CrNbO4 [Cmmm]
functional: r2SCAN+U+rVV10
mass per unit volume: 5.36 g/cc
signed distance to the hull of all other phases (positive above): 28 meV atom⁻¹

TaC [#194], compare: structure
functional: RPBE
GGA-RPBE atomic volume: 11.53 Å³/atom
energy of formation E_f at the RPBE level: -0.504 eV per atom
experiment: TaC (Fm-3m): volume = 11.04 Å³/atom (diffraction), formation enthalpy = -34.1 kcal/mol (298.15 K)

HfAuIn [#216]
functional: r2SCAN
formation energy from the elements: -0.5 eV per atom

PbF2 [Fm-3m]
functional: r2SCAN
compression modulus: 77 GPa
experiment: bulk modulus = 61 GPa (fluorite)

La3Pd3Bi4 [I-43d]
functional: r2SCAN
modulus of rigidity (G): 20 GPa
modulus of elasticity in tension: 55 GPa

Li2CrO3 [#13]
functional: r2SCAN+U
formation energy from the elements: -2.2 eV per atom

Y4Cu7Be2Si7 [#99]
functional: PBE
cell volume per atom: 15 Å³/atom

Ca2Pd3Sb4 [#139]
functional: r2SCAN
cell volume per atom: 24 Å³/atom

ordered TlBr0.5Cl0.5 [#166]
functional: r2SCAN+rVV10
mass per unit volume: 6.40 g/cc
signed distance to the hull of all other phases (positive above): 36 meV atom⁻¹
cohesive energy per atom: 2.92 eV per atom

Na2CdSn [#194]
functional: r2SCAN
mass per unit volume: 4.23 g/cc
signed distance to the hull of all other phases (positive above): -58 meV atom⁻¹
cohesive energy per atom: 1.90 eV per atom
density of states at the Fermi energy: 0.06 per eV per atom

YScCl3 [#12]
functional: HSEsol
cell volume per atom: 25 Å³/atom

LiAg3TiTe4 [#215]
functional: r2SCAN+rVV10
mass per unit volume: 5.65 g/cc
signed distance to the hull of all other phases (positive above): 36 meV atom⁻¹
cohesive energy per atom: 3.37 eV per atom

ReMnB [Fmmm]
functional: r2SCAN
formation energy from the elements: -0.3 eV per atom

Cu2B3S4 [#160]
functional: PBE
mass per unit volume: 3.66 g/cc
signed distance to the hull of all other phases (positive above): 101 meV atom⁻¹
cohesive energy per atom: 4.44 eV per atom

KMgP [#129], start: HSE06
functional: derived from G₀W₀@HSE06
E_g(G0W0) − E_g(HSE06): 0.54 eV

CsAgHgS2 [#119]
functional: r2SCAN
cell volume per atom: 27 Å³/atom

TiCuGa [P63/mmc]
functional: r2SCAN
theoretical E_g: 0.0 eV

NiScTe [#62]
functional: r2SCAN
mass per unit volume: 7.11 g/cc
signed distance to the hull of all other phases (positive above): 276 meV atom⁻¹
cohesive energy per atom: 4.35 eV per atom
density of states at the Fermi energy: 0.74 per eV per atom

CsAu2As [#62]
functional: r2SCAN
formation energy from the elements: -0.5 eV per atom

Ce2Ir2O7 [#227]
functional: a learned potential, at 300 K with vibrations, on a structure that the potential relaxed and DFT didn't
volume at room temperature from a machine-learned potential including vibrational effects: 12.39 Å³/atom

Ra2SiS4 [P21/m]
functional: the Bethe-Salpeter equation (on r2SCAN's bands)
E_b^BSE (lowest singlet exciton): 0.406 eV
first bright exciton energy above S_1: 75 meV
offset above S_1 of the lowest singlet exciton that is not optically dark: 0.000 meV
energy of the lowest singlet exciton relative to the lowest triplet: 148.3 meV

KSrP [#129]
functional: PBE
magnetic moment per atom: 0.0 μB per atom

ordered MnI0.5Br0.5Cl [#160]
functional: r2SCAN+rVV10
mass per unit volume: 4.10 g/cc
signed distance to the hull of all other phases (positive above): 36 meV atom⁻¹
cohesive energy per atom: 3.39 eV per atom

hexagonal WC [#187]
functional: r2SCAN
formation energy from the elements: -0.2 eV per atom
experiment: formation enthalpy = -40.16 kJ/mol (powder, 298.15 K, combustion calorimetry)